hexagonal AlIrO3 (P63/mmc, hexagonal) by r²SCAN => shear elastic modulus 131 GPa, Young's modulus (Y) 337 GPa
rhombohedral Ti2CN (R-3m, rhombohedral) by r²SCAN => shear elastic modulus 208 GPa, Young's modulus (Y) 501 GPa; vs measured: Ti2CN (alloy, Fm-3m): Young's modulus 430 GPa (sound velocity)
CsNi16Al10Te2 (P4/mmm) by GGA-PBEsol => shear elastic modulus 42 GPa, Young's modulus (Y) 110 GPa
triclinic Na7CuSi8O8N8 (P1, triclinic) by r2SCAN+rVV10 => shear elastic modulus 65 GPa, Young's modulus (Y) 163 GPa
triclinic Li4WO5 (P-1, triclinic) by r²SCAN => shear elastic modulus 61 GPa, Young's modulus (Y) 151 GPa
rhombohedral H6SiC2P2O6 (R-3, rhombohedral) by r2SCAN+rVV10 => shear elastic modulus 22 GPa, Young's modulus (Y) 49 GPa
orthorhombic TiGeTe4 (Cmc21, orthorhombic) by r2SCAN+D4 => shear elastic modulus 19 GPa, Young's modulus (Y) 46 GPa
cubic Sr8Pd (Fm-3m, cubic) by GGA-PBEsol => shear elastic modulus 9 GPa, Young's modulus (Y) 22 GPa
cubic LiMgRhSn (F-43m, cubic) by r2SCAN+rVV10 => shear elastic modulus 49 GPa, Young's modulus (Y) 126 GPa
tetragonal Ti2IrSn (I4/mmm, tetragonal) by GGA-PBEsol => shear elastic modulus 60 GPa, Young's modulus (Y) 157 GPa
tetragonal NaCa3MgRu2Si2 (P4/nmm, tetragonal) by r2SCAN+rVV10 => shear elastic modulus 26 GPa, Young's modulus (Y) 62 GPa
triclinic Au4Ge3P5 (P1, triclinic) by r²SCAN => shear elastic modulus 42 GPa, Young's modulus (Y) 109 GPa
SrNd2O4 (Cmcm) by GGA-PBEsol => shear elastic modulus 41 GPa, Young's modulus (Y) 109 GPa
orthorhombic La2Y3Ni10Rh2 (Imm2, orthorhombic) by GGA-PBEsol => shear elastic modulus 42 GPa, Young's modulus (Y) 114 GPa
CaTiTeO6 (P312) by r²SCAN => shear elastic modulus 54 GPa, Young's modulus (Y) 139 GPa
orthorhombic Ni4GeSi (Pnma, orthorhombic) by r²SCAN => shear elastic modulus 48 GPa, Young's modulus (Y) 132 GPa
CuNi2GeTe8 (P-3m1) by r2SCAN+rVV10 => shear elastic modulus 17 GPa, Young's modulus (Y) 47 GPa
ZrRuTe (F-43m) by r2SCAN+rVV10 => shear elastic modulus 68 GPa, Young's modulus (Y) 179 GPa
monoclinic CuScGaO4 (P2/m, monoclinic) by r²SCAN => shear elastic modulus 60 GPa, Young's modulus (Y) 161 GPa
monoclinic ZnBeAlPN4 (P21/c, monoclinic) by r²SCAN => shear elastic modulus 127 GPa, Young's modulus (Y) 317 GPa
trigonal Ti2NbAu2B4 (P-3m1, trigonal) by GGA-PBEsol => shear elastic modulus 109 GPa, Young's modulus (Y) 278 GPa
tetragonal Ta14HgTe2Se2 (P-4m2, tetragonal) by r2SCAN+rVV10 => shear elastic modulus 24 GPa, Young's modulus (Y) 62 GPa
Ge2ON2 (Imm2) by r2SCAN+rVV10 => shear elastic modulus 57 GPa, Young's modulus (Y) 139 GPa
rhombohedral NaNiVO4 (R-3, rhombohedral) by r2SCAN+U => shear elastic modulus 34 GPa, Young's modulus (Y) 88 GPa